La3Ni4Ga2 (C2/m): calculated and measured properties

Volume. Calculations give 19.26 Å³/atom with r2SCAN+rVV10, 18.89 Å³/atom with PBEsol, 19.55 Å³/atom with r2SCAN, 19.82 Å³/atom with MACE-MPA-0 (machine-learned potential) and 19.77 Å³/atom with PET-OMat-S (machine-learned potential). Measurements give 19.89 Å³/atom (diffraction).